First-principles data

Formula & Space group & System & Functional & Remark & Result & experiment \\
\hline
B-Ta2O5 & C2/c & (001) surface, 5.4 Å film & r2SCAN & - & electron affinity 4.66 eV & Ta2O5 (phase not stated): electron affinity 3.2 eV \\
monoclinic ZrO2 & P21/c & (001) surface, 8.0 Å film & rigid-ion Morse (force field) & - & surface energy 2.51 J/m² & ZrO2 (monoclinic, P21/c): mean surface energy 3.4 J/m² (surface enthalpy, anhydrous surface, averaged over facets, calorimetry on nanoparticles) \\
monoclinic tungsten sulfide selenide & #8 & - & AM05 & doubtful: it includes the strain energy of another functional's geometry & energy of mixing from WS2 and WSe2 in the R3m structure -2.725 meV/atom & - \\
MgHgBr$_{4}$ & - & 2D slab & HSE06@PBE & - & calculated band gap 3.17 eV & - \\
cubic dititanium carbide & #227 & (001) facet, 4.3 Å film & PBEsol & - & surface energy 2.09 J/m² & - \\
rhombohedral diiron trioxide & #167 & substitutional Zn impurity at the Fe site (ZnFe), 1 in 16 & PBEsol & - & density of states within about 0.4 eV of the Fermi level 0.705 states/eV per atom; spin polarisation near the Fermi level -77.82 %; net spin moment of the cell 16 μB; largest spin moment on one atom 1.020 μB & - \\
hexagonal CoCu & #187 & - & MEAM (force field) & - & bulk modulus 197 GPa & - \\
WC-type MoN & P-6m2 & (11-20) surface, 4.3 Å film & PBE & - & work function 4.08 eV & MoN (phase not stated): work function 5.33 eV (capacitor top electrode material) \\
NiAgIn4 & I422 & (100) surface, 10.2 Å film & PBE & - & density of states within about 0.2 eV of the Fermi level 0.475 states/eV per atom & - \\
ScAl5N6 & C2/m & (010) surface, 13.2 Å film & rev-vdW-DF2 & - & ionization potential 4.83 eV & - \\
tetragonal Ga$_{4}$P$_{3}$As & #115 & neutral Ga on the P site (GaP) (site 2 of 2), 32-atom cell & PW91 & - & calculated widest gap near the Fermi level 0.517 eV; calculated gap between filled and empty levels 0.000 eV & GaP0.75As0.25 (alloy, F-43m): band gap 2.12 eV (300 K, indirect, single-crystal epitaxial film, optical measurement) \\
Sc$_{2}$Al & - & thin (10$\bar{1}$0)-oriented layer, about 13 Å thick & PBEsol & - & density of states within about 0.2 eV of the Fermi level 1.025 states/eV per atom & - \\
MgPbSSe & R3m & P substituting for S, 1 in 7 & PBE & - & lattice constant a 4.033 Å; lattice constant c 20.22 Å; mean distance from the doped site to its 3 nearest neighbours 2.734 Å; change in volume per atom -0.496 % & - \\
rhombohedral Al$_{2}$NP & #160 & neutral H interstitial defect (H$_{i}$), 28-atom cell & LDA & - & calculated gap between filled and empty levels 0.000 eV & - \\
2H-stannic sulfide & #164 & 2D slab, 4 layers & PBEsol+D3(BJ) & - & electron affinity 5.30 eV & SnS2 (P-3m1): electron affinity 4.16 eV (single crystal, 300 K, slight surface contamination, possible band bending, XPS and IPES) \\
3R-tungsten(IV) sulfide & - & 2D slab, 3 layers & r2SCAN+D3(BJ) & doubtful & electron affinity 4.08 eV & - \\
FeSi-type ruthenium monosilicide & #198 & (001) facet, 11.7 Å film & PBE & - & calculated band gap 0.00 eV & bulk RuSi (P213): band gap 0.31 eV (activated resistivity) \\
MgSiTe3 & R3m & Ge substituting for Si, 1 in 7 & rVV10 & - & density of states within about 0.4 eV of the Fermi level 0.573 states/eV per atom & - \\
monoclinic PdCdHgAl & #6 & - & r2SCAN & doubtful: it includes the strain energy of another functional's geometry & energy of mixing from PdCd2Al and PdHg2Al in the Pm structure -8.847 meV/atom & - \\
orthorhombic B$_{3}$N$_{2}$As & #44 & (100) facet, 8.6 Å film & LDA & - & electron affinity 4.43 eV & - \\
monoclinic InGaO$_{3}$ & - & (001) facet, 11.8 Å film & PBEsol & - & ionization potential 6.56 eV & - \\
orthorhombic Ga$_{3}$PAsSb & #44 & (100) facet, 6.0 Å film & LDA & - & mean distance to the nearest neighbour 2.416 Å; distance between the film's outermost nuclei 4.826 Å; shortest distance between two atoms 2.323 Å & - \\
vacancy-ordered double perovskite cesium hexabromostannate(IV) & #225 & neutral Cs-site vacancy (VCs), 36-atom cell & PBE & doubtful & net spin moment of the cell 0.983 μB & - \\
CaF2-type cobalt disilicide & - & (111) facet, 18.4 Å film & WC & - & work function 5.06 eV & CoSi2 (Fm-3m): work function 4.55 eV (polycrystal) \\